{"compound": "Ca2ZrPbO6", "space_group": "R3", "method": "SevenNet-l3i5 (machine-learned potential)", "volume [Å³ per atom]": 14.2}
{"compound": "TiV₂WN₂", "space_group": "Imm2", "method": "DFT (r2SCAN)", "volume [Å³ per atom]": 11.4}
{"compound": "CeIr₂Sn₂", "space_group": "P4/nmm", "method": "PET-OMat-S (machine-learned potential)", "volume [Å³ per atom]": 21.8, "experiment": "volume 20.33 Å³/atom (diffraction)"}
{"compound": "Ba₃ZnInGe₂", "space_group": "C2/c", "method": "DFT (PBEsol)", "volume [Å³ per atom]": 31.5}
{"compound": "Ba₅Bi₂O₂", "space_group": "C2/m", "method": "r2SCAN+D3(BJ)-ATM", "volume [Å³ per atom]": 34.5}
{"compound": "HfMoSi", "space_group": "P-62m", "method": "DFT (r2SCAN)", "volume [Å³ per atom]": 16.4}
{"compound": "Pb₂STe", "space_group": "C2/m", "method": "hybrid DFT (HSE06)", "volume [Å³ per atom]": 30.3}
{"compound": "Al2Mo4W", "space_group": "R3m", "method": "DFT (r2SCAN)", "volume [Å³ per atom]": 15.5}
{"compound": "LaY5Ni4Au4", "space_group": "P1", "method": "DFT (r2SCAN)", "volume [Å³ per atom]": 21.5}
{"compound": "Sc₆As₂Se₃S", "space_group": "C2", "method": "HSE03", "volume [Å³ per atom]": 19.8}
{"compound": "Nb3TaC3", "space_group": "Cmcm", "method": "DFT (PBEsol)", "volume [Å³ per atom]": 12.3}
{"compound": "Ba2AlBiO6", "space_group": "Fm-3m", "method": "DFT (r2SCAN)", "volume [Å³ per atom]": 13.4}
{"compound": "Sc2HfTiIr3", "space_group": "Cm", "method": "DFT (PBEsol)", "volume [Å³ per atom]": 17.9}
{"compound": "Zn₂Hg₂SeTe₃", "space_group": "Cm", "method": "DFT (PBEsol)", "volume [Å³ per atom]": 29.9}
{"compound": "TiAgAl₅", "space_group": "Cm", "method": "EAM (force field)", "volume [Å³ per atom]": 16.9}
{"compound": "MgSc₂N", "space_group": "P6₃/mmc", "method": "DFT (r2SCAN)", "volume [Å³ per atom]": 17.8}